Within r²SCAN, LaIr<sub>3</sub>Ni<sub>2</sub> in P6/mmm is found to have a density of states within about 0.2 eV of the Fermi level of 0.824 states/eV per atom, a shear modulus (Hill average) of 88.51 GPa, a Young's modulus (Hill average) of 233.4 GPa, an elastic constant C11 of 324.5 GPa, an elastic constant C12 of 174.3 GPa and an elastic constant C13 of 143.3 GPa. Mg<sub>2</sub>PtGaO<sub>6</sub> in R3 was studied in GGA-PBEsol, where its energy of formation equals -1.74 eV per atom. ScSbGa<sub>2</sub>O<sub>6</sub> in R3 was studied in MACE-MPA-0 (machine-learned potential), where its energy of formation equals -2.17 eV per atom. Within HSE06, TiNb<sub>2</sub>WCo<sub>2</sub> in I4mm ((001) biaxial strain, ε = -1.5%) is found to have a density of states within about 0.4 eV of the Fermi level of 0.701 states/eV per atom, an energy relative to the unstrained cell of 9.769 meV/atom and a mean in-plane stress, positive in tension of -7.167 GPa. Within PET-OMat-S (machine-learned potential), Y2Ni4AlSi3 in P-4m2 (+0.8% biaxial strain in the (001) plane) is found to have a volume of 15.3 Å³ per atom. Pb2HfNbO6 in P4/mmm, #123 was studied in r²SCAN, where its energy of formation equals -2.51 eV per atom. FePd4Au in Pmmm (spins parallel) was studied in WC, where its net moment equals 0.69 μB per atom. Within GGA-PBEsol, Mo<sub>3</sub>Nb<sub>7</sub> in C2/m is found to have a volume of 16.7 Å³ per atom. HfTiGe in P-62m was studied in GGA-PBEsol, where its calculated band gap equals 0.00 eV. Within r²SCAN, InAl<sub>3</sub>P<sub>2</sub>Sb<sub>2</sub> in Cmm2 is found to have a lattice constant a of 8.325 Å, a lattice constant b of 8.392 Å, a lattice constant c of 5.935 Å, a density of 4.014 g/cm³ and a mean distance to the nearest neighbour of 2.501 Å. Fe<sub>4</sub>AuGeC<sub>2</sub> in P-6m2 was studied in r²SCAN (remark: without LO-TO splitting), where its top optical phonon equals 604 cm⁻¹. Within MACE-MPA-0 (machine-learned potential), Nb3SnO6 in P6322 is found to have a shear modulus (Hill average) of 36.76 GPa, a Young's modulus (Hill average) of 101.7 GPa, an elastic constant C11 of 332.8 GPa, an elastic constant C12 of 162.4 GPa, an elastic constant C13 of 68.04 GPa and an elastic constant C33 of 167.9 GPa. Within DD-RSH-CAM+SOC, Ba<sub>2</sub>ZrO<sub>2</sub>Se<sub>2</sub> in I4/mmm (same cell size and shape as Sr<sub>2</sub>ZrO<sub>2</sub>Se<sub>2</sub>) is found to have a calculated band gap of 2.54 eV. AgZnNbO4 in I-4 (-0.75% biaxial strain in the (001) plane) was studied in SG4, where its energy relative to the unstrained cell equals 0.261 meV/atom and its mean in-plane stress, positive in tension equals -0.232 GPa. Within MACE-MPA-0 (machine-learned potential), Zr<sub>8</sub>CoNiGa<sub>2</sub> in P422 is found to have a shear modulus (Hill average) of 34.72 GPa, a Young's modulus (Hill average) of 93.98 GPa, an elastic constant C11 of 160.0 GPa, an elastic constant C12 of 101.1 GPa, an elastic constant C13 of 75.26 GPa and an elastic constant C33 of 145.1 GPa. SbNS<sub>2</sub>Cl<sub>6</sub> in Immm was studied in HSE06+D3, where its longest distance from Sb to its first shell of neighbours equals 2.384 Å. Hf<sub>4</sub>Ta<sub>4</sub>Ti<sub>7</sub>Mn in P-43m was studied in GGA-PBEsol, where its energy of formation equals 0.08 eV per atom. Within r²SCAN, TaMoN in P4/nmm (at 6 GPa) is found to have a volume of 12.2 Å³ per atom. In the lab, TaMoN (P4/nmm) at ambient pressure shows a volume of 12.34 Å³/atom (diffraction). Within HSE03, LaSr3Pd in I4mm is found to have a calculated band gap of 0.00 eV. Sc<sub>4</sub>Si<sub>3</sub>GeO<sub>14</sub> in R-3m was studied in r²SCAN, where its energy of formation equals -3.26 eV per atom. PbMnZnF6 in P312 was studied in GGA-PBEsol, where its largest spin moment on one atom equals 4.536 μB, its magnetocrystalline anisotropy (positive for an easy axis) equals -0.009 meV/atom, its magnetocrystalline anisotropy per volume (positive for an easy axis) equals -0.099 MJ/m³ and its orbital moment of the most magnetic element equals 0.001 μB. ZrMo<sub>2</sub>Se<sub>8</sub> in P-3m1 was studied in LDA, where its energy of formation equals -0.20 eV per atom. Within MACE-MPA-0 (machine-learned potential), Zn6MnO8 in Fm-3m is found to have a lowest optical phonon at the zone centre (negative if imaginary) of 73.38 cm⁻¹. Within r²SCAN, ordered Nb<sub>2.5</sub>Ta<sub>0.5</sub>W<sub>2</sub> in P4/mmm is found to have a density of 13.44 g/cm³, a mean distance to the nearest neighbour of 2.795 Å, a lattice constant a of 3.239 Å, a lattice constant c of 16.26 Å and a mean distance from the Ta site to its 8 nearest neighbours of 2.857 Å.